Calculations on Sc3Si (scandium silicide) (space group Pm-3m) with mBEEF yield a DOS within ~0.2 eV of EF of 1.760 states/eV per atom and a Fermi velocity averaged over the Fermi surface of 2.241 10⁵ m/s.
With r2SCAN+SOC, we obtain for Sc4PAsBiSb (space group P2/m) a DOS within ~0.2 eV of EF of 0.206 states/eV per atom.
With SCAN+rVV10, we obtain for CaPdAg4 intermetallic (space group F-43m) (+1% biaxial strain in the (111) plane) a DOS within ~0.2 eV of EF of 0.257 states/eV per atom, a strain energy of 1.531 meV/atom and a mean biaxial stress (tension positive) of 1.374 GPa.
With LDA, we obtain for Ti3Mo3Ge2Si (space group P-62m) (-2% uniaxial strain along [0001]) a DOS within ~0.2 eV of EF of 0.792 states/eV per atom.
Calculations on VNiSi (vanadium nickel silicide) (space group Imma) (on the lattice of NbNiSi) with PBEsol yield a DOS within ~0.2 eV of EF of 0.925 states/eV per atom, a direction-averaged ωp of 2.901 eV and a bulk resistivity × MFP, directional mean of 13.90 10⁻¹⁶ Ω m².
Calculations on YNiSiN (space group P4/nmm) (on the lattice of LaNiSiN) with PBEsol yield a DOS within ~0.2 eV of EF of 0.432 states/eV per atom.
With HSE06, we obtain for Sc3C2 (space group P-3m1) (at 10 GPa) a DOS within ~0.2 eV of EF of 0.184 states/eV per atom.
Calculations on Sr4As (strontium arsenide) (space group Pm-3m) (on the lattice of Ba4As) with LAK (remark: doubtful: the average over energy may be far from the value at the Fermi level itself, and can even change the other way) yield a DOS within ~0.2 eV of EF of 1.272 states/eV per atom.
Calculations on W3Ru intermetallic (space group Fm-3m) with r2SCAN+rVV10 yield a DOS within ~0.2 eV of EF of 0.995 states/eV per atom and a Fermi velocity averaged over the Fermi surface of 4.296 10⁵ m/s.
With PBEsol, we obtain for TaNbAu2 (space group P4/mmm) (remark: doubtful) a DOS within ~0.2 eV of EF of 0.754 states/eV per atom and a Fermi velocity averaged over the Fermi surface of 4.397 10⁵ m/s.
With HSE03+SOC, we obtain for Sc2HfN2 (scandium hafnium nitride) (space group R-3m) a DOS within ~0.2 eV of EF of 0.440 states/eV per atom.
Calculations on WRu2Ni (space group P4/mmm) with HSE06 yield a DOS within ~0.2 eV of EF of 0.336 states/eV per atom, a Fermi velocity averaged over the Fermi surface of 7.152 10⁵ m/s, a G_VRH of 175.7 GPa, a Young's modulus E in the Hill approximation of 446.9 GPa, an elastic constant C11 of 516.8 GPa and an elastic constant C12 of 179.1 GPa.
Calculations on Ga5As2Sb3 (space group Imm2) (on the lattice of In5As2Sb3) with PBEsol yield a DOS within ~0.2 eV of EF of 0.053 states/eV per atom.
With PBEsol+D3(BJ), we obtain for Sr2Zn3 (space group P-3m1) a DOS within ~0.2 eV of EF of 0.796 states/eV per atom.
With LDA, we obtain for YScPt4Al2 (space group P-6m2) a DOS within ~0.2 eV of EF of 0.530 states/eV per atom.
With PBEsol, we obtain for ScZrRhCu (space group F-43m) a DOS within ~0.2 eV of EF of 0.746 states/eV per atom, a Fermi velocity averaged over the Fermi surface of 3.925 10⁵ m/s, a G_VRH of 40.97 GPa, a Young's modulus E in the Hill approximation of 112.0 GPa, an elastic constant C11 of 180.4 GPa and an elastic constant C12 of 119.4 GPa.
With r²SCAN, we obtain for MgSc2Al intermetallic (space group Fm-3m) a DOS within ~0.2 eV of EF of 0.611 states/eV per atom, a Fermi velocity averaged over the Fermi surface of 3.528 10⁵ m/s, a G_VRH of 46.21 GPa, a Young's modulus E in the Hill approximation of 113.1 GPa, an elastic constant C11 of 94.62 GPa and an elastic constant C12 of 54.96 GPa.
With PBEsol, we obtain for SrAg2Al3 intermetallic (space group P6/mmm) (on the lattice of SrPd2Al3) a DOS within ~0.2 eV of EF of 0.287 states/eV per atom.
Measurements on unstrained NbCo2Al (Fm-3m) find an ordered moment of 0.67 μB (for Co). Calculations on Heusler NbCo2Al (space group Fm-3m) (+1.5% shear strain between [001] and [110]) with r2SCAN+rVV10 yield a DOS within ~0.2 eV of EF of 0.210 states/eV per atom, a Fermi velocity averaged over the Fermi surface of 4.537 10⁵ m/s, a spin polarisation in the vicinity of the Fermi level of 99.97 %, a highest spin magnetic moment among all atomic sites of 1.183 μB, a strain energy of 1.252 meV/atom and a σ_shear of 2.063 GPa.
Calculations on Cd2AuAg intermetallic (space group Fm-3m) with r²SCAN yield a DOS within ~0.2 eV of EF of 0.240 states/eV per atom, a Fermi velocity averaged over the Fermi surface of 15.07 10⁵ m/s, a direction-averaged ωp of 8.777 eV and a bulk resistivity × MFP, directional mean of 9.676 10⁻¹⁶ Ω m².
With AM05, we obtain for WTiC2 (space group Amm2) a DOS within ~0.2 eV of EF of 0.509 states/eV per atom.
Calculations on ZnNi2Cu3 intermetallic (space group P6/mmm) (on the lattice of MgNi2Cu3) with r²SCAN yield a DOS within ~0.2 eV of EF of 0.485 states/eV per atom and a highest spin magnetic moment among all atomic sites of 0.000 μB.
With rev-vdW-DF2, we obtain for Ti6BP2 (space group P-62m) a DOS within ~0.2 eV of EF of 0.354 states/eV per atom.
With LDA, we obtain for PdAu2Sn4 (space group R-3m) (+3% uniaxial strain along [0001], other dimensions held) a DOS within ~0.2 eV of EF of 0.425 states/eV per atom.
Calculations on W2S (tungsten sulfide) (space group P4/nmm) with r2SCAN+D3(BJ) yield a DOS within ~0.2 eV of EF of 0.536 states/eV per atom.
With MS-PBEl, we obtain for Ir2CuAl intermetallic (space group P4/mmm) a DOS within ~0.2 eV of EF of 0.921 states/eV per atom and a Fermi velocity averaged over the Fermi surface of 3.139 10⁵ m/s.
Calculations on Si3Ni2 (space group Immm) (on the lattice of Al3Ni2) with r²SCAN yield a DOS within ~0.2 eV of EF of 0.492 states/eV per atom.
Calculations on Hg2BC2 (space group I4/mmm) with HSE06 yield a DOS within ~0.2 eV of EF of 0.166 states/eV per atom, an elastic constant C11 of 176.2 GPa, an elastic constant C12 of 108.8 GPa, an elastic constant C13 of 54.29 GPa, an elastic constant C33 of 145.9 GPa and an elastic constant C44 of 30.48 GPa.
With PBEsol, we obtain for YIn2Te2S2 (space group Cm) (on the lattice of ScIn2Te2S2) a DOS within ~0.2 eV of EF of 0.321 states/eV per atom.
Calculations on La3FeBi intermetallic (space group R3m) (+2% biaxial strain in the (0001) plane) with LDA yield a DOS within ~0.2 eV of EF of 0.864 states/eV per atom, a strain energy of 7.941 meV/atom and a mean biaxial stress (tension positive) of 2.306 GPa.
With r²SCAN, we obtain for HfTiMnNi intermetallic (space group P4mm) a DOS within ~0.2 eV of EF of 0.653 states/eV per atom and a Fermi velocity averaged over the Fermi surface of 3.484 10⁵ m/s.
With rev-vdW-DF2, we obtain for Ti2InN (titanium indium nitride) (space group P63/mmc) a DOS within ~0.2 eV of EF of 0.585 states/eV per atom.